First-principles data

| Crystal | Space group | Case | lab value | Method | Atomic volume [A^3/atom] |
|---|---|---|---|---|---|
| MgYIr2Ga2 | P-3m1 | -1% equibiaxial strain in (0001) | - | PBEsol | 17.1 |
| CaMgSe2 | R3m | - | - | AM05 | 23.3 |
| Be2SnZn2Te5 | Imm2 | - | - | PBEsol | 27.3 |
| NiSi | P4/nmm | - | NiSi (Pnma): volume = 12.09 Å³/atom (diffraction) | PBEsol | 11.3 |
| HfSiC2 | Pmn2_1 | - | - | PET-OMAD-S (machine-learned potential) | 11.2 |
| ScAgZn2 | Fm-3m | - | - | rSCAN | 16.4 |
| HgZn5S4Te2 | R3 | - | - | HISS | 23.3 |
| cubic antiperovskite Ca3GeO | - | -0.75% strain applied along the [001] axis | unstrained Ca3GeO (Pm-3m): volume = 21.14 Å³/atom (diffraction) | PBEsol | 20.3 |
| Sc2NiAl | P4/mmm | - | - | PBEsol | 17.1 |
| CuRh3Al4 | Im-3m | - | - | PBEsol | 13.1 |
| CaGeN | P4/nmm | +2% strain applied along the [001] axis | - | HSE06 | 16.0 |
| CdAl4As4S | R3m | +1% equibiaxial strain in (10-10) | - | PBEsol | 23.4 |
| Li2TlAlSe2S2 | C2 | - | - | r2SCAN | 23.2 |
| Ca3SeC3 | P-6m2 | +2% biaxial strain in the (0001) plane | - | PET-MAD-S 1.6+D3(BJ) (machine-learned potential) | 19.3 |
| BeCdZn2Te4 | Cm | - | - | HSE06 | 28.7 |
| Mg2Pb3S3Se2 | R-3m | -2% biaxial strain in the (10-10) plane | - | PBEsol | 23.0 |
| NbZn2Al3 | P4/mmm | - | - | r2SCAN+SOC | 15.8 |
| Li2Zn2PSb | R3m | - | - | revPBE0 | 18.7 |
| AgSb3O6 | P2/m | - | - | MS-B86bl | 16.1 |
| HfThCl8 | I-4m2 | +0.5% equibiaxial strain in (110) | - | PBEsol | 24.5 |
| SrMgAg2In2 | P-3m1 | - | - | HISS | 25.2 |
| AgCuHgSnS4 | I-4 | +0.5% equibiaxial strain in (100) | - | PBEsol | 22.4 |
| GaAuBi2 | R3m | at 1.5 GPa | - | r2SCAN | 31.1 |
| RbKSeS | P3m1 | - | - | WC | 33.7 |